DFT results

Crystal & Space group & measured & Functional & Result \\
\hline
InS & P63/mmc, #194 & InS (Pnnm): band gap 1.9 eV (single crystal, 300 K, optical measurements); InS (β, orthorhombic): smallest direct gap 2.58 eV & HSE06 & calculated smallest direct gap 1.70 eV; calculated band gap with SOC 1.70 eV \\
As2O2S & P21/c, #14 & - & HSE06 & calculated smallest direct gap 3.84 eV \\
CdGe6Te7 & R3, #146 & - & HSE06 & calculated smallest direct gap 1.06 eV \\
HfVO3 & R3c, #161 & - & HSE06 & calculated smallest direct gap 3.51 eV; theoretical density 7.89 g/cm3; E_hull (compound itself excluded from the hull) 34 meV atom⁻¹ \\
Ni4B9N9Br8 & P3m1, #156 & - & HSE06 & calculated smallest direct gap 2.98 eV \\
LaCoTeO6 & P6322 & - & HSE06 & calculated smallest direct gap 4.63 eV \\
MgBe2S3 & R3m, #160 & - & HSE06 & calculated smallest direct gap 4.34 eV; theoretical density 2.40 g/cm3; E_hull (compound itself excluded from the hull) 136 meV atom⁻¹ \\
Zn2Mn2GeO8 & C2/m, #12 & - & HSE06 & calculated smallest direct gap 3.24 eV \\
Mg3In2GaAs3Se3 & Pmn21, #31 & - & HSE06 & calculated smallest direct gap 1.05 eV; theoretical density 4.35 g/cm3; E_hull (compound itself excluded from the hull) 28 meV atom⁻¹ \\
MgAlSbTe & Pmn21 & - & HSE06 & calculated smallest direct gap 2.33 eV \\
KAsS2 & Cc, #9 & - & HSE06 & calculated smallest direct gap 2.89 eV \\
TlGeTe2 & P21/c, #14 & - & r²SCAN+rVV10 & calculated smallest direct gap 0.62 eV \\